Calculated properties

## La3ZnO4 in P-43m
GGA-PBE results
formation energy: -2.49 eV/atom

## ordered Hf₀.₅Zr₀.₅O₂ in Pmmn
HSE06@PBE results
calculated smallest direct gap: 6.212 eV

## niobium tungsten selenide NbW₃Se₈ in Pmm2, neutral V_Se (site 4 of 4), calculated in a cell of 24 atoms
r2SCAN+D3(BJ) results
mean outward shift of the defect site's first shell of neighbours: -0.120 Å
largest shift of a host atom: 0.155 Å

## rocksalt titanium(III) nitride, (110) surface plane, 6.0-Å-thick slab
PW91 results
density of states within about 0.2 eV of the Fermi level: 0.556 states/eV per atom

## TaAsBr in R3m, sheet, 1 layer
LDA results
remark: doubtful
work function: 3.91 eV

## K2NaCl3 in No. 164, Rb incorporated on the K sublattice, 1 in 8
SevenNet-l3i5+D3(BJ) (machine-learned potential) results
substitution energy: 0.13 eV

## Al4HfZrC5 in R3m
GGA-PBEsol results
density of states within about 0.4 eV of the Fermi level: 0.156 states/eV per atom

## ordered Hf₁.₅Zr₂.₅CN₃ in Pm
r²SCAN results
mean distance from Hf to its 6 nearest neighbours: 2.282 Å
mean distance from Zr to its 6 nearest neighbours: 2.306 Å

## lithium indate (LiInO₂) in R-3m, (11-20) surface plane, 6.4-Å-thick slab
LDA results
calculated band gap: 1.51 eV
measured: bulk LiInO2 (tetragonal, I41/amd): band gap = 4.0 eV (powder, UV-vis diffuse reflectance)

## BiPd intermetallic in P6₃/mmc
GGA-PBEsol results
density of states within about 0.2 eV of the Fermi level: 0.478 states/eV per atom
mean Fermi velocity: 8.557 10⁵ m/s

## ordered In₀.₂₅Ga₀.₅Al₀.₂₅P in Cm, (010) surface plane, 3.9-Å-thick slab
GGA-PBEsol results
electron affinity: 3.84 eV

## SrGeTeS₆ in P312, (11-20) surface plane, 12.7-Å-thick slab
GGA-PBE results
remark: doubtful: the cells may differ in a second way, such as a distortion that only some of them made, so their differences needn't come from the stated change
surface energy: -0.63 J/m2

## Ga₄PN₃ in P-43m, Se_N, site fraction 1/12
r2SCAN+SOC results
remark: doubtful: it includes the strain energy of another functional's geometry
substitution energy: 0.28 eV

## vanadium tantalum molybdenum carbide V₂TaMoC₄ in C2/m, (010) surface plane, 7.5-Å-thick slab
r²SCAN results
surface energy: 3.14 J/m2

## rhombohedral dibismuth triselenide, 2D form, 3L
PBE+D4 results
calculated smallest direct gap: 0.392 eV
measured: Bi2Se3 (tetradymite-type layered, R-3m): optical gap = 0.82 eV (few layers, film, 2 layers, optical absorption)

## Sn₄Si₄C₅Ge₃ in Pm, neutral Ge_Si (site 2 of 4), 32-atom simulation cell, with respect to the elemental phases
GGA-PBEsol results
formation energy: 0.72 eV